DFT results

Formula; Symmetry; Case; Functional; Remark; Result; measured
half-Heusler TiIrAs; -; -; TASK; -; calculated smallest valence-to-conduction band gap at the same k-point 1.507 eV; -
kesterite Ag2ZnSiS4; -; -; ωB97X; -; average volume per atom 21.4 Å3/atom; -
AsSAt; #11; -; PBEsol; -; formation enthalpy -0.24 eV per atom; -
CaScSe2; #123; cell parameters taken from CaYSe2; PBEsol; -; "basal-plane resistivity scaling figure of merit (ρ_0λ) 17.62 10⁻¹⁶ Ω m²; ρ × λ parallel to the c axis 19.12 10⁻¹⁶ Ω m²"; -
cubic spinel cadmium indate; -; biaxial ε_∥ = +2.4%, (111) plane; PBEsol; -; lowest optical phonon frequency at Γ (imaginary shown as negative) 81.12 cm⁻¹; -
Hf4Pd; #139; -; r2SCAN; -; formation enthalpy -0.27 eV per atom; -
KNbSe3; #148; -; r2SCAN; without LO-TO splitting; highest-frequency Γ mode without LO–TO splitting 269 cm⁻¹; -
VWCN; #6; -; r2SCAN; doubtful; "electron-phonon coupling strength λ 0.071; electron mean free path λ (300 K) 34.55 nm"; -
MgZn2O3; #156; -; PBEsol; -; "Voigt–Reuss–Hill shear modulus 42.16 GPa; modulus of elasticity (Hill average) 114.7 GPa; C11 216.3 GPa; C12 108.8 GPa; C13 89.82 GPa"; -
Rb2InBiBr5Cl; #1; -; CAM-B3LYP; -; average volume per atom 41.6 Å3/atom; -
Mg2Si; Fm-3m; -; r2SCAN+D3(BJ); -; average volume per atom 20.9 Å3/atom; volume = 21.34 Å³/atom (diffraction)
YTiIr2; #123; -; r2SCAN+D3(BJ); -; average volume per atom 17.0 Å3/atom; -
LuGdO4; #8; -; SevenNet-0 (machine-learned potential); -; average volume per atom 12.8 Å3/atom; -
Li5Cd4; #164; cell parameters taken from Li5In4; r2SCAN; -; resistivity ρ at 300 K 13.9 μΩ cm; -
Ga2Al4N3As3; #8; under uniaxial strain of +1.6% in the [100] direction, other dimensions fixed; PET-MAD-S 1.6 (machine-learned potential); "doubtful: this method may have relaxed the cell to another structure than the given one; without LO-TO splitting"; highest-frequency Γ mode without LO–TO splitting 705 cm⁻¹; -
CsKH2Br4; #97; -; PBEsol; "doubtful: two programs disagree under PBEsol; without LO-TO splitting"; highest-frequency Γ mode without LO–TO splitting 1002 cm⁻¹; -
rubidium hydrosulfide; #107; cell parameters taken from CsHS; LDA; -; calculated smallest valence-to-conduction band gap at the same k-point 2.458 eV; -
MgZnIn; P-62m; -; WC; -; formation enthalpy -0.04 eV per atom; -
calcium peroxide; #71; -; PBEsol; without LO-TO splitting; highest-frequency Γ mode without LO–TO splitting 908 cm⁻¹; -
BaAgCuZn; R3m; -; PBEsol; -; "basal-plane resistivity scaling figure of merit (ρ_0λ) 11.29 10⁻¹⁶ Ω m²; ρ × λ parallel to the c axis 22.37 10⁻¹⁶ Ω m²; VRH Poisson's ratio 0.324; longitudinal acoustic velocity (polycrystalline average) 3.308 km/s; transverse sound velocity v_t of the polycrystalline aggregate 1.689 km/s; θ_D from elastic constants 196.7 K"; -
CsInSe; #12; -; rMS-RPBEl; -; average volume per atom 45.7 Å3/atom; -
NbZrN; P4/nmm; on the lattice of NbMoN; HSE12+SOC; -; density of electronic states g(E) within roughly 0.2 eV on either side of the Fermi level 0.299 states/eV per atom; -
SnGeSi4; #119; biaxial ε_∥ = -2.25%, (001) plane; HSE06; -; calculated smallest valence-to-conduction band gap at the same k-point 0.934 eV; -
Sr2Sn; Fm-3m; at 4 GPa; WC; -; calculated smallest valence-to-conduction band gap at the same k-point 0.302 eV; -